{"formula": "Zr3TiO8", "sg": "P-43m", "xc": "DFT-LDA", "volume per atom [Å3/atom]": 11}
{"formula": "HfFeBC", "sg": "P4/nmm", "case": "(001)-plane biaxial strain: +1.5%", "xc": "PET-OMat-S (machine-learned potential)", "remark": "not the ground state", "volume per atom [Å3/atom]": 11}
{"formula": "GeSi12C", "sg": "R3m", "case": "+1.5% biaxial strain in the (0001) plane", "xc": "DFT (PBEsol)", "volume per atom [Å3/atom]": 19}
{"formula": "Ga5NPAs3", "sg": "P1", "case": "P1 order with 45% unlike pairs", "xc": "GFN1-xTB (tight binding)", "volume per atom [Å3/atom]": 21}
{"formula": "Ti6Al2O", "sg": "P-3m1", "xc": "DFT-LDA", "volume per atom [Å3/atom]": 14}
{"formula": "Ni6ZnIn", "sg": "P-6m2", "case": "no spin", "xc": "DFT (PBEsol)", "volume per atom [Å3/atom]": 12}
{"formula": "Cr2Mn3Al", "sg": "P4/mmm", "case": "P = 5 GPa", "xc": "r2SCAN meta-GGA", "volume per atom [Å3/atom]": 11}
{"formula": "BaCaBiBr", "sg": "R-3m", "xc": "SevenNet-0 (machine-learned potential)", "volume per atom [Å3/atom]": 41}
{"formula": "GaAlSe3", "sg": "Cmc2_1", "case": "(010)-plane biaxial strain: +1.2%", "xc": "rev-vdW-DF2", "volume per atom [Å3/atom]": 24}
{"formula": "C2H7N3O2", "sg": "P-1", "case": "(010)-plane biaxial strain: -1.2%", "xc": "HSE06+D3", "volume per atom [Å3/atom]": 8, "experiment": "unstrained C2H7N3O2 (P-1): volume 7.98 Å³/atom (293 K, diffraction)"}
{"formula": "cubic Ba2BiTaO6", "xc": "HSE06 hybrid DFT", "volume per atom [Å3/atom]": 16}
{"formula": "CsIF6", "sg": "R-3m", "xc": "r2SCAN meta-GGA", "volume per atom [Å3/atom]": 20}
{"formula": "YbMn2Ge2", "sg": "I4/mmm", "xc": "DFT (PBEsol)", "remark": "not the ground state", "volume per atom [Å3/atom]": 16, "experiment": "volume 17.89 Å³/atom (diffraction)"}
{"formula": "K2MnS2", "sg": "Ibam", "xc": "MACE-MPA-0+D3(BJ) (machine-learned potential)", "volume per atom [Å3/atom]": 27, "experiment": "volume 27.06 Å³/atom (diffraction)"}
{"formula": "MnFeCo2Ni4", "sg": "Pmm2", "xc": "SevenNet-0 (machine-learned potential)", "volume per atom [Å3/atom]": 11}
{"formula": "ScSi2", "sg": "P6/mmm", "xc": "r2SCAN-L", "volume per atom [Å3/atom]": 17, "experiment": "volume 14.97 Å³/atom (diffraction)"}
{"formula": "Ta2MoWCo8", "sg": "P-4m2", "xc": "r2SCAN meta-GGA", "volume per atom [Å3/atom]": 12}
{"formula": "C5H10CdN4O4S2", "sg": "P212121", "xc": "HSE06+D3(BJ)", "volume per atom [Å3/atom]": 11}
{"formula": "SrTiB4", "sg": "P6/mmm", "xc": "DFT (PBEsol)", "volume per atom [Å3/atom]": 11}
{"formula": "CoAg4Al3", "sg": "R3m", "case": "no spin", "xc": "DFT (PBEsol)", "volume per atom [Å3/atom]": 15}
{"formula": "Al7Sb5As2", "sg": "R3m", "case": "P = 1.5 GPa", "xc": "MACE-MPA-0 (machine-learned potential)", "volume per atom [Å3/atom]": 27}
{"formula": "Fe6PtPdAg2", "sg": "P4mm", "xc": "HSE06 hybrid DFT", "volume per atom [Å3/atom]": 15}
{"formula": "Nb8Au", "sg": "I4/mmm", "case": "(001)-plane biaxial strain: +2%", "xc": "DFT (PBEsol)", "volume per atom [Å3/atom]": 18}
{"formula": "Ba2Ca2Au4BiSb3", "sg": "Cm", "xc": "PET-MAD-S 1.6 (machine-learned potential)", "volume per atom [Å3/atom]": 29}
{"formula": "Mg2RuH6", "sg": "Fm-3m", "xc": "PET-OMat-S (machine-learned potential)", "volume per atom [Å3/atom]": 8}
{"formula": "cubic perovskite BaNbO3", "sg": "Pm-3m", "case": "at 6 GPa", "xc": "PET-MAD-S 1.6 (machine-learned potential)", "volume per atom [Å3/atom]": 13, "experiment": "BaNbO3 (Pm-3m) at ambient pressure: volume 13.18 Å³/atom (diffraction)"}
{"formula": "K2SrZn2Se3S", "sg": "P1", "xc": "SevenNet-0 (machine-learned potential)", "volume per atom [Å3/atom]": 29}
{"formula": "TiNb3C2P2", "sg": "P3m1", "xc": "vdW-DF3-opt1", "volume per atom [Å3/atom]": 13}
{"formula": "La2ScAlO6", "sg": "R-3", "xc": "vdW-DF-cx", "volume per atom [Å3/atom]": 12}
{"formula": "C3H6N10O3", "sg": "P1", "case": "P = 6 GPa", "xc": "HSE06+D3(BJ)", "volume per atom [Å3/atom]": 8, "experiment": "C3H6N10O3 (P1) at ambient pressure: volume 9.53 Å³/atom (296 K, diffraction)"}
{"formula": "UNCl", "sg": "P4/nmm", "xc": "r2SCAN meta-GGA", "volume per atom [Å3/atom]": 19, "experiment": "volume 17.97 Å³/atom (diffraction)"}
{"formula": "LiF2H", "sg": "R-3m", "xc": "r2SCAN+rVV10", "volume per atom [Å3/atom]": 8}